Calculated properties

Task: estimate the rev-vdW-DF2 result for VMoS4 (space group P-6m2, hexagonal).
Answer: net moment 0.12 μB per atom

When FePd (disordered fcc, Fm-3m) is measured, the saturation moment per atom is 1.5 μB (298 K, atomically disordered).
Q: What does r2SCAN give for L10 FePd?
A: The net moment is 1.72 μB per atom.

Task: estimate the PBE result for RuPdSi (space group P-62m, hexagonal) ((0001) plane strained biaxially by +2%).
Answer: net moment 0.06 μB per atom

Task: estimate the r2SCAN result for Fe2Cd2OF6 (space group Fd-3m, cubic).
Answer: net moment 0.00 μB per atom

Q: What does PBE give for PbCo4Mn4Si3 (space group Pm, monoclinic)?
A: The net moment is 1.20 μB per atom.

Task: estimate the HSE03 result for VHfO4 (space group Pc, monoclinic) (FM state).
Answer: net moment 0.17 μB per atom

Task: estimate the r2SCAN result for VCo3Li3O8 (space group C2/m, monoclinic).
Answer: net moment 0.07 μB per atom

Q: What does HSE06 give for a sheet of RuFeBr6 (remark: doubtful)?
A: The net moment is 0.50 μB per atom.

Q: What does PBEsol give for chromium diselenide (CrSe2) (space group P-3m1, trigonal)?
A: The net moment is 0.74 μB per atom.

Task: estimate the PBEsol result for RhCoIr2 (space group C2/m) (remark: not the ground state).
Answer: net moment 0.46 μB per atom

Task: estimate the PBE result for orthorhombic NiMnGe (space group Pnma, orthorhombic).
Answer: net moment 1.00 μB per atom

Q: What does LDA give for CoNi2Ag3 (space group Cm)?
A: The net moment is 0.41 μB per atom.

Task: estimate the PBEsol result for Al2CoNb (space group P4/mmm, tetragonal) (AFM stacking of FM (001) layers).
Answer: net moment 0.00 μB per atom

Q: What does PBE give for Ni3Li2SbO8 (space group R-3m, rhombohedral)?
A: The net moment is 0.21 μB per atom.

Q: What does PBE+U give for GdPtPdAs2 (space group P4/nmm)?
A: The net moment is 0.00 μB per atom.

Q: What does rev-vdW-DF2 give for nickel hexachlorostannate (NiSnCl6) (space group R3, rhombohedral) (using the NiSnBr6 cell parameters)?
A: The net moment is 0.25 μB per atom.

Task: estimate the LDA result for dimanganese arsenide (Mn2As) (space group P4/nmm, tetragonal) (uniaxially strained by +2.4% along [110], zero transverse strain).
Answer: net moment 1.69 μB per atom

Task: estimate the PW91 result for TiCrO4 (space group Pmn21) (+2.25% shear strain between [010] and [001]).
Answer: net moment 0.33 μB per atom

Q: What does r2SCANh give for MnVP2S6 (space group C2, monoclinic)?
A: The net moment is 0.20 μB per atom.

Task: estimate the PBE result for NiCoFe2 (space group P4/mmm, tetragonal).
Answer: net moment 2.02 μB per atom

Task: estimate the mBJ result for vanadium monoxide (VO) (space group R-3m, rhombohedral) (+1% [0001] uniaxial strain).
Answer: net moment 0.00 μB per atom

Q: What does PBE give for Fe2Ba3O6 (space group I4/mmm, tetragonal)?
A: The net moment is 0.79 μB per atom.

When MgNiFe4O8 (alloy, Fd-3m) is measured, the saturation moment per atom is 0.2132 μB (nanostructure, 5 K, SQUID saturation magnetization).
Q: What does PBEsol give for MgNiFe4O8 (space group R3m) (-0.8% biaxial strain in the (0001) plane) (remark: not the ground state; doubtful: a reported test of magnetic order or of stability may not show what is said of it)?
A: The net moment is 0.68 μB per atom.

Task: estimate the PBE result for TiCoK2O4 (space group Pmm2, orthorhombic) (12 GPa) (remark: doubtful).
Answer: net moment 0.03 μB per atom

Task: estimate the PBE+U result for Pt4Gd3Ge6 (space group P2_1/m, monoclinic).
Answer: net moment 0.00 μB per atom

Task: estimate the PBEsol result for AgCoMo3Nb3 (space group R3, rhombohedral) ((0001) plane strained biaxially by +1.5%).
Answer: net moment 0.18 μB per atom

Task: estimate the PBE result for lithium iron nitride (Li3FeN2) (space group Ibam, orthorhombic) (4 GPa).
Answer: net moment 0.14 μB per atom

Q: What does PBE give for NiCo4Rh (space group P3m1, trigonal) (2 GPa)?
A: The net moment is 1.30 μB per atom.

Task: estimate the PBEsol0 result for nickel tantalate (NiTa2O6) (space group P-1, triclinic) ((001) plane strained biaxially by +2%).
Answer: net moment 0.22 μB per atom

Task: estimate the PBE result for VScSi (space group Pnma, orthorhombic).
Answer: net moment 0.00 μB per atom

In the lab, unstrained MnNiSb (C1b, F-43m) shows a saturation moment per atom of 1.3 μB.
Task: estimate the PBE result for half-Heusler MnNiSb (uniaxially strained by +2.4% along [001], zero transverse strain).
Answer: net moment 1.33 μB per atom

Task: estimate the r2SCAN result for cubic CaVO3 (space group Pm-3m) (at 9 GPa) (remark: doubtful).
Answer: net moment 0.13 μB per atom